At the DFT-LDA level, VCsN$_2$ (Fd$\bar{3}$m) shows a theoretical smallest direct gap of 0.554 eV.
At the r2SCAN+rVV10 level, HfSn2S3Se3 (R3) shows a theoretical smallest direct gap of 1.100 eV.
At the WC level, Zn$_7$Se$_5$Te$_2$ (R3m) shows a theoretical smallest direct gap of 0.584 eV.
According to HSE, orthorhombic caesium lead bromide (-2.4% [010] uniaxial strain, lateral dimensions fixed) has a theoretical smallest direct gap of 3.896 eV and a median energy of the optical transitions of 6.980 eV.
According to GGA-PBEsol, hafnium(IV) oxide (Fm$\bar{3}$m) (same cell size and shape as NpO$_2$) has a theoretical smallest direct gap of 3.292 eV. When unstrained HfO2 (monoclinic, P21/c) is measured, the smallest direct gap is 5.61 eV (powder, 300 K, diffuse reflectance).
At the TASK level, BaYLiTe3 (Cmcm) shows a theoretical smallest direct gap of 2.126 eV.
At the PBE0 level, KCs$_2$SbF$_6$ (Fm$\bar{3}$m) shows a theoretical smallest direct gap of 6.207 eV and a median energy of the optical transitions of 13.89 eV.
At the evGW@r2SCAN level, AlScY$_2$O$_6$ (C2/m) shows a theoretical smallest direct gap of 6.821 eV.
According to HSE06+D3, C$_6$H$_5$FN$_2$ (P$\bar{1}$) (at p = 4 GPa) has a theoretical smallest direct gap of 4.446 eV.
According to DFT-LDA, SnAg$_2$MgS$_4$ (P$\bar{4}$2m) has a theoretical smallest direct gap of 0.566 eV.
According to evGW0@r2SCAN, B$_4$BiAsSb$_2$ (Amm2) has a theoretical smallest direct gap of 1.060 eV and a median energy of the optical transitions of 5.317 eV.
According to rev-vdW-DF2, cadmium(II) telluride (P$\bar{3}$m1) has a theoretical smallest direct gap of 0.786 eV. In experiments on CdTe (F-43m), the band gap is 1.47 eV (direct).
At the GFN1-xTB (tight binding) level, 15R-carborundum (uniaxial strain ε = +1.6% along [1$\bar{1}$00]) shows a theoretical smallest direct gap of 3.080 eV. Experiment gives unstrained SiC (3C, F-43m) a smallest direct gap of 6.0 eV (298 K).
According to HSE, ordered In$_{0.4}$Ga$_{0.6}$P$_{0.8}$As$_{0.2}$ (R3m) has a theoretical smallest direct gap of 1.073 eV.
According to HSE, ordered Ir$_2$Te$_{1.25}$S$_{1.75}$ (P1) ((001)-plane biaxial strain: -1.2%) has a theoretical smallest direct gap of 0.593 eV and a median energy of the optical transitions of 3.268 eV.
According to r²SCAN, LaCsS$_2$ (R$\bar{3}$m) ((11$\bar{2}$0)-plane biaxial strain: +0.8%) has a theoretical smallest direct gap of 3.027 eV.